Calculated properties

Experiment gives MnV2O4 (Fd-3m) an ordered moment of 4.2 μB (for Mn, roughly, at 5 K, by neutron diffraction, on a powder).
Q: What does SCAN give for MnV2O4 [Fd-3m]?
A: The highest spin magnetic moment among all atomic sites is 4.363 μ_B.

Q: What does PET-OMat-S (machine-learned potential) give for Sc<sub>5</sub>In<sub>2</sub>N<sub>7</sub> [R-3m]?
A: The polycrystalline shear modulus in the Voigt-Reuss-Hill approximation is 114.4 GPa, the VRH Young's modulus is 283.7 GPa, the second-order elastic constant C<sub>11</sub> is 364.4 GPa, the second-order elastic constant C<sub>12</sub> is 101.3 GPa, the second-order elastic constant C<sub>13</sub> is 89.06 GPa and the second-order elastic constant C<sub>33</sub> is 353.3 GPa.

Task: estimate the DFT (PBE) result for TiMoRu<sub>2</sub> [P4/mmm].
Answer: unit-cell edge length a 2.990 Å, unit cell dimension c 6.586 Å, mass density 9.760 g/cm3, average nearest-neighbour interatomic distance 2.647 Å, shortest center-to-vertex distance in the Mo coordination polyhedron 2.748 Å and longest Mo bond length in the first coordination shell 3.293 Å

Q: What does PET-OMat-S (machine-learned potential) give for Fe<sub>3</sub>Ga [Fm-3m] (on the lattice of Fe3Si) (remark: without LO-TO splitting)?
A: The highest phonon wavenumber at q = 0 (without LO–TO splitting) is 306 cm-1.

Q: What does DFT (PBEsol) give for TiCoAgAl [P4mm] (-3.6% biaxial strain in the (001) plane)?
A: The cell volume per atom is 13.7 A^3/atom.

Q: What does GW (G0W0 from PBEsol) give for 2H-SiGe?
A: The calculated minimum direct band gap is 0.914 eV.

Experimentally, GaAl2N3 (alloy, P63mc) has a band gap of 4.87 eV (film, optical transmittance and reflectance).
Q: What does DFT-LDA give for GaAl<sub>2</sub>N<sub>3</sub> [P-3m1]?
A: The calculated bandgap is 1.92 eV.

Experimentally, AlAs (F-43m) has a volume of 22.67 Å³/atom (diffraction).
Q: What does rSCAN give for NiAs-type AlAs [P6<sub>3</sub>/mmc]?
A: The cell volume per atom is 18.1 A^3/atom.

Task: estimate the PET-MAD-S 1.6 (machine-learned potential) result for Au<sub>2</sub>ZnSnS<sub>4</sub> [I-42m].
Answer: cell volume per atom 22.4 A^3/atom

In the lab, TiSe2 (P-3m1) shows a volume of 21.80 Å³/atom (diffraction).
Task: estimate the PET-OMAD-S (machine-learned potential) result for TiSe<sub>2</sub> [P4<sub>2</sub>/nmc].
Answer: cell volume per atom 20.6 A^3/atom

Task: estimate the PET-OMAD-S (machine-learned potential) result for YB<sub>6</sub> [Pm-3m].
Answer: frequency of the lowest Γ-point optical mode (negative values denote imaginary frequencies) -204.7 cm-1

Task: estimate the HSE06@PBE result for Ge<sub>2</sub>As<sub>2</sub>Te<sub>5</sub> [P-3m1] (-0.8% biaxial strain in the (0001) plane).
Answer: calculated minimum direct band gap 0.572 eV